DFT results

compound, space group, case, method, remark, result, expt.
hafnium zirconium titanium nitride HfZr₂Ti₂N₅, "I4/mmm, #139", -, DFT-PBE, -, cell parameter a 3.158 angstrom; c lattice constant 22.40 angstrom, -
PtCuSn₂ intermetallic, "P3̄m1, #164", "(112̄0) face, film 8.2 angstroms in thickness", DFT-PBE, -, density of electronic states g(E) within roughly 0.2 eV on either side of the Fermi level 0.526 states/eV per atom, -
ordered MgS₀.₅Se₀.₅, "R3m, #160", -, DFT-PBE, -, volume 24.9 A^3/atom, -
ordered GaAs₀.₂Sb₀.₈, "I4̄m2, #119", -, DFT-PBE, -, volume 28.7 A^3/atom, -
vacancy-ordered double perovskite Cs₂PbCl₆, -, "(111) face, film 6.3 angstroms in thickness", PBE0@PBE, -, "calculated direct gap E_g,dir 3.531 eV", -
rock salt ScP, "Fm3̄m, #225", "(001) face, film 10.6 angstroms in thickness", DFT-PBEsol, doubtful: it includes the strain energy of another functional's geometry, surface energy γ 0.90 J m-2, -
cubic Ag2O, Pn-3m, "P substituting for O, 1 in 8", DFT-r2SCAN, doubtful, substitution energy 1.65 eV, -
gallium aluminum oxide GaAlO₃, "R3c, #161", "point defect Mg_Ga, substituted fraction x = 1/8", DFT-PBE, -, cell parameter a 4.941 angstrom; c lattice constant 13.37 angstrom; mean dopant-site bond length (CN = 6) 2.083 angstrom; relative variation of the volume per atom 0.355 %, -
antifluorite Mg2Ge, Fm-3m, "(111) surface, 14.7 Å film", WC, doubtful: it includes the strain energy of another functional's geometry, surface energy γ 0.64 J m-2, -
CaZnO2, P3m1, "Cu substituting for Ca (site 1 of 3), 1 in 12", vdW-DF-C09, doubtful: it includes the strain energy of another functional's geometry, substitution energy 5.56 eV, -
2H-MoSe₂, -, "point defect V_Mo[0], 24-site supercell", PBE0, doubtful, calculated largest spacing between adjacent energy levels near the Fermi level 0.821 eV; calculated gap between the highest occupied and lowest unoccupied levels 0.821 eV, undoped MoSe2 (P63/mmc): band gap 1.1 eV (indirect)
CaMgAsBr, "Pmm2, #25", "point defect P_As, substituted fraction x = 1/8", DFT-PBE, -, cell parameter a 4.566 angstrom; lattice constant b 4.739 angstrom; c lattice constant 6.158 angstrom; mean dopant-site bond length (CN = 4) 2.600 angstrom; relative variation of the volume per atom -0.579 %, -
InAs, -, "(110) film, about 9 Å thick", HSE03, -, CBM depth below vacuum 3.81 eV, -
Janus PtSSe, "P3m1, #156", "nanosheet, layer count 1", PBE+D3(BJ), doubtful, CBM depth below vacuum 4.79 eV, -
ordered Ga₀.₅Al₀.₅N, "Pmn2₁, #31", "point defect Pb_Ga, substituted fraction x = 1/8", RPBE+D3, -, calculated largest spacing between adjacent energy levels near the Fermi level 1.790 eV; calculated gap between the highest occupied and lowest unoccupied levels 0.000 eV, -
W₂Mo₂S₇Te, "P1, #1", "point defect As_S (site 7 of 7), substituted fraction x = 1/14", rVV10, -, substitution energy 1.94 eV, -
C40 NbSi₂, "P6₂22, #180", -, SCAN, -, density of electronic states g(E) within roughly 0.4 eV on either side of the Fermi level 0.304 states/eV per atom, -
D019 Ni₃Sn, -, "(0001) face, film 10.5 angstroms in thickness", DFT (LDA), -, electron work function 4.85 eV, -
ordered Ta₀.₅Nb₀.₅Al₃, "P4/mmm, #123", "point defect V_Al[0] (next to 8 Al, 2 Nb and 2 Ta), 32-atom simulation cell, with respect to the elemental phases", MACE-MPA-0 (machine-learned potential), -, defect formation energy 2.16 eV, -
magnesium scandium boride MgScB₄, "Pmmm, #47", "point defect In_Mg, substituted fraction x = 1/4", PET-OMat-S (machine-learned potential), -, substitution energy 1.90 eV, -
MoSSe, P-3m1, "sheet, 5 layers", PET-MAD-S 1.6+D3(BJ) (machine-learned potential), -, energy of cleavage 0.48 J m-2, -
GeSSe, -, "point defect As_Se in a sheet, substituted fraction x = 1/12", DFT-HSE06, -, M_tot per cell 1 μ_B; largest single-site spin moment (m_max) 0.065 μ_B, -
PtPdSe2S2, P21/c, -, DFT-PBEsol, doubtful: the gap is so narrow that the bands may be inverted, directionally averaged hole effective mass (harmonic mean) 0.622 m_0, -
HfGe5N4O6, Cm, -, DFT-PBEsol, -, highest phonon frequency at q = 0 for the cell used in the calculation 819.6 cm⁻¹, -
CuSe, P4/nmm, "sheet, 1 layer", PBE+D3, -, electron work function 5.49 eV, -
Sc2InGaO6, P-3m1, "(10-10) surface, 11.7 Å film", DFT-HSE06, -, "calculated direct gap E_g,dir 3.538 eV", -
Ge₂SiN₄, "Cc, #9", "point defect V_Ge[0] (site 1 of 2), 28-site supercell", DFT-PBE, doubtful, largest single-site spin moment (m_max) 0.509 μ_B, -
PtNi3Al4, Cmmm, -, PET-OMat-S (machine-learned potential), -, wavenumber of the lowest-lying optical phonon at the Brillouin zone centre (negative if imaginary) 87.03 cm⁻¹, -
ruthenium silicide Ru₂Si, "Pnma, #62", "(001) face, film 11.1 angstroms in thickness", MACE-MPA-0 (machine-learned potential), -, surface energy γ 2.38 J m-2, -
MnGa₄ intermetallic, "Im3̄m, #229", -, DFT-PBEsol, -, cell parameter a 5.536 angstrom, "a = 5.596 Å (cubic PtHg4 type, 300 K, powder X-ray diffraction)"
tin lead germanide SnPb₃Ge₄, "Amm2, #38", -, DFT-PBE, -, density 6.564 g/cc; average nearest-neighbor distance 2.745 angstrom; cell parameter a 4.513 angstrom; lattice constant b 9.033 angstrom; c lattice constant 12.79 angstrom; average nearest-neighbor distance around Pb (CN = 4) 2.780 angstrom, -
ordered Pd₂Ge₀.₅Si₀.₅, "P6̄, #174", "point defect Ga_Ge (site 3 of 3), substituted fraction x = 1/6", DFT-r2SCAN, -, density of electronic states g(E) within roughly 0.4 eV on either side of the Fermi level 0.247 states/eV per atom, -